With MACE-MPA-0 (machine-learned potential), we obtain for hexagonal Co$_{6}$SnGeSi (space group P-6, No. 174) a wavenumber of the lowest-lying optical phonon at the Brillouin zone centre (negative if imaginary) of 74.40 1/cm. Calculations on orthorhombic Cu$_{3}$Al$_{5}$ (space group Pmm2, No. 25) (-0.75% uniaxial strain along [001]) with EAM (force field) yield a strain-induced change in total energy of 0.407 meV/atom and a uniaxial stress (tension positive) of -1.239 GPa. Calculations on rhombohedral Mg$_{3}$Cd$_{5}$Se$_{2}$Te$_{6}$ (space group R3m, No. 160) with PET-OMat-S (machine-learned potential) yield a volume of 33.9 Å³/atom. With MACE-MPA-0 (machine-learned potential), we obtain for orthorhombic Co$_{2}$NiPt$_{2}$CuAl$_{6}$ (space group Pmm2, No. 25) (+2.4% uniaxial strain along [001]) a volume of 13.0 Å³/atom. Calculations on BaTiO2S (space group Pmm2) (-2.4% biaxial strain in the (010) plane) with DFT (PBEsol) yield a volume of 16.6 Å³/atom. With DFT (PBEsol), we obtain for hexagonal Ni$_{2}$OS (space group P-6m2, No. 187) (at 10 GPa) a calculated band gap E$_{g}$ of 0.00 eV. With SCAN, we obtain for CsCl-type MgPd a calculated band gap E$_{g}$ of 0.00 eV. With PBE+D3(BJ), we obtain for hexagonal InGaSSe (space group P-6m2, No. 187) (-2% biaxial strain in the (0001) plane) a strain-induced change in total energy of 6.671 meV/atom and a mean biaxial stress (tension positive) of -2.127 GPa. With r²SCAN+D3(BJ)-ATM, we obtain for triclinic Na$_{4}$CuPdF$_{8}$ (space group P-1, No. 2) a highest spin magnetic moment among all atomic sites of 0.763 Bohr magnetons. With DFT (PBEsol), we obtain for a two-dimensional crystal of WTe$_{2}$ (+1.6% uniaxial strain in its plane, at right angles to a shortest lattice vector, other dimensions held) a calculated smallest direct gap of 1.130 eV. Calculations on monoclinic GeBiTe$_{2}$ (space group C2/m, No. 12) with DFT (PBE) (remark: doubtful) yield a volume of 31.1 Å³/atom. Calculations on NiFe (space group C2/m) (+3% uniaxial strain along [010]) with DFT (PBE) yield a volume of 11.5 Å³/atom. In experiments on unstrained NiFe (P4/mmm), the volume is 11.49 Å³/atom (diffraction). With rSCAN, we obtain for Co8W2NbTi (space group P3m1) (+2.25% biaxial strain in the (11-20) plane) a magnetic moment of 1.08 μ_B/atom. Calculations on trigonal ScYAlN$_{3}$ (space group P3m1, No. 156) (on the lattice of ScInAlN3) with DFT-LDA yield a mean nearest-neighbour (NN) spacing of 2.156 Å and an avg. NN distance at the Y site (6 neighbors) of 2.294 Å. Calculations on MgZnO2 (space group Pmc21) with SevenNet-l3i5 (machine-learned potential) yield a volume of 12.3 Å³/atom. With PBE+D3, we obtain for monoclinic Na$_{2}$CO$_{3}$ an E$_{f}$ of -1.86 eV atom⁻¹. Measurements on it find a formation enthalpy of -1130.7 kJ/mol (298.15 K). Calculations on monoclinic IrCoGeSi (space group P2$_{1}$, No. 4) (-1.5% biaxial strain in the (001) plane) with DFT (PBE) (remark: doubtful) yield a longest Si–X distance (X = first-shell neighbor) of 3.114 Å. Calculations on tetragonal Ba$_{3}$HfSn$_{2}$O$_{9}$ (space group P4/mmm, No. 123) with r2SCAN meta-GGA yield a hole effective mass (harmonic mean over directions) of 1.808 m0. With DFT-LDA, we obtain for rhombohedral Al$_{4}$Zr$_{2}$C$_{5}$ (space group R-3m, No. 166) (+1.5% biaxial strain in the (0001) plane) a volume of 11.8 Å³/atom. As measured, unstrained Al4Zr2C5 (R3m) has a volume of 11.86 Å³/atom (diffraction). Calculations on β-ZnP$_{2}$O$_{6}$ (+1% biaxial strain in the (001) plane) with DFT (PBEsol) yield a longest O–X distance (X = first-shell neighbor) of 1.614 Å and a strain along the (001) plane normal of -0.562 %. Calculations on anti-K2NiF4-type Ba$_{4}$Sb$_{2}$O with DFT (PBEsol) yield a single-crystal elastic constant C33 of 65.08 GPa and a single-crystal elastic constant C44 of 17.98 GPa. Calculations on SiO2 (space group Ama2) with WC yield a volume of 15.5 Å³/atom. When SiO2 (P3221) is measured, the volume is 12.55 Å³/atom (diffraction). With HSE06 hybrid DFT, we obtain for rhombohedral BaGeF$_{6}$ (space group R-3m, No. 166) (+2.4% biaxial strain in the (0001) plane, other dimensions held) a calculated smallest direct gap of 7.830 eV. Calculations on wurtzite GaAs (space group P6$_{3}$mc, No. 186) with GFN1-xTB (tight binding) yield a S-wave velocity of the polycrystalline material of 2.451 km s⁻¹ and a Debye temperature from elastic wave velocities of 281.3 K. Measurements on GaAs (F-43m) find a transverse speed of sound of 3.35 km/s (single crystal, 300 K, piezoelectrically active shear mode). Measurements on GaAs (cubic, F-43m) find a Debye temperature of 344 K.